[HSE06] c-boron monophosphide: mean atomic volume = 12 Å³/atom [observed: volume 11.68 Å³/atom (diffraction)]
[RPA, on RPBE's structures] (001)-oriented Ti4Al3Si5 surface (space group Amm2, orthorhombic), sites: 1: E_ads(H) from the RPA = 0.26 eV